| Crystal | Symmetry | System | Theory | Remark | Result | measured |
|---|---|---|---|---|---|---|
| CoFe | P-3m1 | - | GGA-PBEsol | doubtful | density of states within about 0.4 eV of the Fermi level 1.262 states/eV per atom; largest spin moment on one atom 1.516 μB | CoFe (Pm-3m): ordered moment 2.9 μB (for Fe, ordered alloy, neutron diffraction and magnetometer) |
| Mg3ZnO4 | Cmmm | -1% biaxial strain in the (001) plane | GGA-PBEsol | - | lattice constant a 5.911 Å; lattice constant b 8.366 Å; lattice constant c 3.009 Å; density 4.515 g/cm³; mean distance to the nearest neighbour 2.085 Å; shortest distance from Mg to its first shell of neighbours 2.069 Å | - |
| As3N5 | Imm2 | - | r2SCAN+rVV10 | - | hole mass (harmonic mean over directions) 1.397 m_e | - |
| Fe2PdNi9 | Cmmm | - | TPSS | - | density of states within about 0.4 eV of the Fermi level 0.963 states/eV per atom; spin polarisation near the Fermi level -57.24 %; largest spin moment on one atom 2.852 μB | - |
| Mg3Cd5O8 | P3m1 | - | MACE-MPA-0 (machine-learned potential) | - | volume 15.2 Å³ per atom | - |
| Al2PAs | P3m1 | - | GGA-PBE | - | lowest optical phonon at the zone centre (negative if imaginary) 87.46 cm⁻¹ | - |
| NaLiTaNbO6 | R3 | (0001)-plane biaxial strain: -0.8% | GGA-PBE | - | hole mass (harmonic mean over directions) 2.857 m_e; energy relative to the unstrained cell 1.155 meV/atom; mean in-plane stress, positive in tension -1.703 GPa | - |
| Hf2PtNiGe2 | P-4m2 | +2% biaxial strain in the (001) plane, other dimensions held | GGA-PBE | - | calculated band gap 0.30 eV | - |
| Fe4ZnB4Si | Cmmm | no spin | LAK | - | density of states within about 0.2 eV of the Fermi level 0.521 states/eV per atom | - |
| marcasite iron ditelluride | - | uniaxial strain ∥ [010]: +1% | PET-OMat-S (machine-learned potential) | - | lowest optical phonon at the zone centre (negative if imaginary) 108.9 cm⁻¹ | - |
| PbRhAs2 | R3m | under 4 GPa | GGA-PBEsol | - | density of states within about 0.2 eV of the Fermi level 0.562 states/eV per atom; mean Fermi velocity 5.887 10⁵ m/s | - |
| AsAl3B2N6 | P3m1 | - | rev-vdW-DF2 | doubtful | density of states within about 0.4 eV of the Fermi level 0.241 states/eV per atom | - |
| Mo2Ti2CN | Pm | - | MACE-MPA-0 (machine-learned potential) | - | lowest optical phonon at the zone centre (negative if imaginary) 96.89 cm⁻¹ | - |
| hexagonal BaVSe3 | P63/mmc | -1% biaxial strain in the (0001) plane | GGA-PBE | - | magnetic moment 0.18 μB per atom | - |
| CuPt-ordered Ga2PAs | R3m | - | MACE-MPA-0 (machine-learned potential) | - | shear modulus (Hill average) 40.27 GPa; Young's modulus (Hill average) 102.4 GPa; elastic constant C11 134.7 GPa; elastic constant C12 48.31 GPa; elastic constant C13 41.31 GPa; elastic constant C33 139.6 GPa | - |
| VOCl | - | sheet, +2% biaxial strain in its plane | r²SCAN | - | largest spin moment on one atom 1.882 μB; energy relative to the unstrained cell 7.234 meV/atom; mean in-plane stress, positive in tension 2.932 N/m | - |
| O3-NaCoO2 | R-3m | - | GGA-PBE | - | hole mass (harmonic mean over directions) 4.346 m_e | - |
| MgZnO2 | P3m1 | - | HSE06+D3(BJ)-ATM | - | calculated band gap 3.41 eV | MgZnO2 (alloy, P63mc): band gap 4.5 eV (film) |
| AgIn2Sn | Cmmm | - | PET-OMat-S (machine-learned potential) | doubtful: it relaxed to a cell whose proportions differ from the given one's by over 8% | lowest optical phonon at the zone centre (negative if imaginary) -41.28 cm⁻¹ | - |
| KLaSn2O6 | P4/mmm | +2% biaxial strain in the (110) plane | PBEsol+SOC | - | volume 13.7 Å³ per atom | - |
| SnMgO2 | P4mm | - | mBJ | - | hole mass (harmonic mean over directions) 1.931 m_e | - |
| gallium(III) arsenide | P6_3/mmc | under 4 GPa | GGA-PBEsol | - | lattice constant a 3.643 Å; lattice constant c 6.290 Å; density 6.644 g/cm³; mean distance to the nearest neighbour 2.626 Å; shortest distance from As to its first shell of neighbours 2.626 Å; longest distance from As to its first shell of neighbours 2.626 Å | GaAs (zincblende, F-43m) at ambient pressure: density 5.32 g/cm³ (300 K) |
| cubic potassium antimonide | Fm-3m | - | GGA-PBEsol | without LO-TO splitting | highest zone-center phonon 117 cm⁻¹ | - |
| Cd2ZnSe3 | P3m1 | +1.5% biaxial strain in the (11-20) plane | Stillinger-Weber (force field) | - | energy relative to the unstrained cell 3.947 meV/atom; mean in-plane stress, positive in tension 1.613 GPa | - |